DFT results

Formula & Space group & measured & Method & Remark & Result \\
\hline
O10 Sn3 Ti2 & Cmmm & - & DFT (PBE) & - & a-axis lattice constant 6.723 Å; b 6.733 Å; length of lattice vector c 15.66 Å; density ρ 5.735 g/cm^3; average nearest-neighbor distance ⟨dNN⟩ 2.003 Å \\
FeSb2 & Fmmm & FeSb2 (Pnnm): volume = 20.32 Å³/atom (diffraction) & MACE-MPA-0 (machine-learned potential) & not the ground state & cell volume per atom 19.9 Å³ per atom \\